calcium palladium arsenide CaPd2As2 in I4/mmm by optB88-vdW → density of states within about 0.4 eV of the Fermi level 0.431 states/eV per atom
Ga5As4Sb in Cm, (010) surface, 4.1 Å film by DFT (r2SCAN) → calculated band gap 1.65 eV
indium gallium arsenide InGa2As3 in Cm by DFT (PBEsol) → bulk modulus 61 GPa
ordered Ga0.5Al0.5Sb0.75As0.25 in Pm by PET-OMAD-S (machine-learned potential) → energy of formation -0.17 eV/atom
In2GaSb2Bi in Imm2 by PET-MAD-S 1.6 (machine-learned potential) → volume 34.0 Å³/atom
Al, (0001) film, about 12 Å thick, with Fe for the outermost Al by DFT (PBEsol) → net moment 1.02 μB/atom
intermetallic Ag2Al5 in R-3m, neutral N in an interstitial position, 28-atom cell, Ag-rich by DFT (PBEsol) → defect formation energy -0.92 eV
ZrGeO4 in Cmmm by DFT (PBEsol) → lattice constant a 6.537 Å, lattice constant b 6.678 Å, lattice constant c 3.060 Å, density 5.664 g/cm³, mean distance to the nearest neighbour 1.942 Å, shortest distance between two atoms 1.891 Å
Ta2NbC3 in Immm, (001) surface, 4.8 Å film by DFT (LDA) → density of states within about 0.2 eV of the Fermi level 0.725 states/eV per atom
C49 HfSi2, (110) face, 14.3 Å film by DFT (r2SCAN) → density of states within about 0.2 eV of the Fermi level 0.299 states/eV per atom
ordered Mg0.25Zn0.75O in Cm by HSE06@PBE → calculated smallest direct gap 3.129 eV; vs observed: Mg0.25Zn0.75O (alloy, P63mc): band gap 3.83 eV (film, optical absorption)
wurtzite MgSe, neutral Cu in an interstitial position, 36-atom cell by DFT (PBEsol) → largest shift of a host atom 0.183 Å
scheelite-type PbWO4 in I41/a, (001) surface, 6.0 Å film by DFT (PBEsol) → mean distance to the nearest neighbour 1.929 Å, distance between the film's outermost nuclei 4.307 Å, shortest distance between two atoms 1.770 Å
Cd2HgSeTe2 in P3m1, (11-20) face, 6.8 Å film by HSEsol → electron affinity 3.86 eV
MgCd2PAs in P3m1, (11-20) surface, 4.2 Å film by DFT (PBEsol) → electron affinity 3.99 eV
intermetallic Ru2Ni in P-3m1, (11-20) face, 6.6 Å film by AM05 → density of states within about 0.2 eV of the Fermi level 1.415 states/eV per atom